DFT results

MgCdSSe in P3m1, neutral H interstitial, 48-atom cell, from the pure elements by AM05 (remark: doubtful: it includes the strain energy of another functional's geometry) → formation energy 1.9 eV
delafossite AgInO$_2$ by optB88-vdW → theoretical widest gap near the Fermi level 0.347 eV, theoretical gap between filled and empty levels 0.347 eV; vs measured: band gap 2.05 eV (3-layer polytype, powder, diffuse reflectance)
MgCd$_4$ZnTe$_6$ in P3m1, silver incorporated on the cadmium sublattice (site 3 of 4), 1-in-12 replacement by DFT (r2SCAN) (remark: doubtful: the moment doesn't fit the electron count, so bands are partly filled on this k-mesh) → net spin moment of the cell 0.502 μB, largest spin moment on one atom 0.064 μB
PdNiSn2 in P-3m1 by SevenNet-0 (machine-learned potential) → formation energy -0.4 eV/atom
Fe13Co2Ni in P4/mmm, Pd substituting for Co (site 1 of 2), 1 in 4 by DFT (r2SCAN) → density of states within about 0.4 eV of the Fermi level 0.504 states/eV per atom, spin polarisation near the Fermi level -47.29 %, net spin moment of the cell 78.92 μB, largest spin moment on one atom 2.961 μB
SrPtWO$_6$ in P312 by hybrid DFT (HSE06) → theoretical widest gap near the Fermi level 3.472 eV, theoretical gap between filled and empty levels 3.472 eV
Ca$_2$Au$_3$InGa$_4$ in P-4m2, neutral calcium self-interstitial, cell size N$_{atoms}$ = 30 by hybrid DFT (HSE06) → density of states within about 0.4 eV of the Fermi level 0.320 states/eV per atom
Y$_5$HfP$_6$ in C2/m, (010) surface, slab thickness = 5.9 Å by DFT (r2SCAN) → surface energy 1.6 J/m2
wurtz-stannite Cu$_2$ZnSiS$_4$, selenium incorporated on the sulfur sublattice (site 1 of 3), 1-in-16 replacement by LC-ωPBE → theoretical widest gap near the Fermi level 7.511 eV, theoretical gap between filled and empty levels 7.511 eV; vs measured: undoped Cu2ZnSiS4 (orthorhombic, wurtzite-derived, Pmn21): band gap 3.04 eV
ordered Mg$_{0.8}$Cd$_{0.2}$Te in R3m, neutral vacant tellurium site (site 2 of 5), cell size N$_{atoms}$ = 30 by DFT-LDA → theoretical widest gap near the Fermi level 1.131 eV, theoretical gap between filled and empty levels 1.131 eV
HgMg$_2$S$_2$Se in Cm by AK13 → hole mass (harmonic mean over directions) 0.564 m_e
Hf$_2$PdNi$_3$Al$_2$ in P3m1 by DFT (PBEsol) → elastic constant C33 265.1 GPa, elastic constant C44 62.61 GPa, Poisson's ratio (Hill average) 0.325, longitudinal speed of sound in a polycrystal 5.127 km/s, transverse speed of sound in a polycrystal 2.611 km/s, elastic Debye temperature 355.6 K
HfZr4In in P2/m by HISS → theoretical band gap 0.0 eV
lithium niobite (LiNbO$_2$), nickel incorporated on the niobium sublattice, 1-in-8 replacement by AM05+SOC (remark: doubtful: the moment doesn't fit the electron count, so bands are partly filled on this k-mesh) → net spin moment of the cell 2.49 μB, largest spin moment on one atom 0.999 μB, largest orbital moment on one atom, in size 0.122 μB
YTe$_2$, (100)-oriented film, approximately 11 Å thick, with Se on the outermost Te sites by hybrid DFT (HSE06) (remark: doubtful) → density of states within about 0.2 eV of the Fermi level 0.287 states/eV per atom
Mg$_5$LaY$_2$ in I4/mmm, neutral boron interstitial, 40-atom cell, chemical potentials of the pure elements by rMS-RPBEl (remark: doubtful: it includes the strain energy of another functional's geometry) → formation energy 0.3 eV
ScTi$_2$Fe$_3$ in P4/mmm, vanadium incorporated on the titanium sublattice, 1-in-8 replacement by DFT (r2SCAN) → lattice constant a 2.966 Å, lattice constant c 9.030 Å, mean distance from the doped site to its 8 nearest neighbours 2.494 Å, change in volume per atom -0.748 %
double perovskite LiLa$_2$MoO$_6$, sulfur incorporated on the oxygen sublattice (site 2 of 3), 1-in-24 replacement by HISS → theoretical widest gap near the Fermi level 2.760 eV, theoretical gap between filled and empty levels 2.760 eV, net spin moment of the cell 4 μB, largest spin moment on one atom 0.588 μB
Cd3S2Te in P63mc, (10-10) surface, 3.7 Å film by HISS → theoretical smallest direct gap 2.545 eV
Ca$_2$Pd$_3$AgSb$_4$ in P-4m2, neutral vacant calcium site, cell size N$_{atoms}$ = 30 by r2SCAN+SOC → density of states within about 0.4 eV of the Fermi level 0.431 states/eV per atom
BaCaAsF, (101)-oriented film, film thickness ~8 Å, plane indexed on the ordered lattice by sX-LDA → ionization energy 3.7 eV
Mn$_2$Co$_3$Al in Cmmm, (010) surface, slab thickness = 11.9 Å by DFT (PBEsol) → surface energy 3.1 J/m2
orthorhombic DyAlO$_3$ by DFT (PBEsol) → volume 10 Å³/atom
CaLa$_4$Zn$_5$ in P4/mmm by DFT (r2SCAN) → volume 26 Å³/atom
GdFeO3-type YVO$_3$, chlorine incorporated on the oxygen sublattice (5-fold site), 1-in-24 replacement by DFT (r2SCAN) → net spin moment of the cell 17 μB, largest spin moment on one atom 1.854 μB
Zr$_3$Pd$_3$Zn$_2$Al in Amm2, neutral vacant zinc site, cell size N$_{atoms}$ = 27 by DFT (r2SCAN) → density of states within about 0.4 eV of the Fermi level 0.639 states/eV per atom
Y$_8$Ge$_5$Te in I-4, lead incorporated on the germanium sublattice (site 1 of 2), 1-in-10 replacement by r2SCAN+rVV10+SOC → density of states within about 0.4 eV of the Fermi level 0.672 states/eV per atom
WMo$_3$S$_6$Te$_2$ in Pm, rhenium incorporated on the molybdenum sublattice (site 1 of 3), 1-in-6 replacement by r2SCAN+rVV10 → lattice constant a 5.630 Å, lattice constant b 3.251 Å, lattice constant c 13.13 Å, mean distance from the doped site to its 6 nearest neighbours 2.494 Å, change in volume per atom -0.287 %
Co$_3$Al$_4$ in R3m, (11-20) surface, slab thickness = 5.4 Å by WC → density of states within about 0.2 eV of the Fermi level 0.854 states/eV per atom, spin polarisation near the Fermi level -46.56 %, largest spin moment on one atom 1.538 μB
V3Ni5 in Pbam, neutral Ni vacancy (site 1 of 3), 32-atom cell by DFT (r2SCAN) → density of states within about 0.4 eV of the Fermi level 1.012 states/eV per atom
TiHf2NbC4 in P2/m, neutral Hf vacancy (site 2 of 2), 32-atom cell, from the pure elements by hybrid DFT (HSE06) (remark: doubtful: it includes the strain energy of another functional's geometry) → formation energy 8.3 eV
1T-Ta$_2$CS$_2$, atomically thin sheet, number of layers: 1 by r2SCAN+rVV10 → density of states within about 0.2 eV of the Fermi level 0.268 states/eV per atom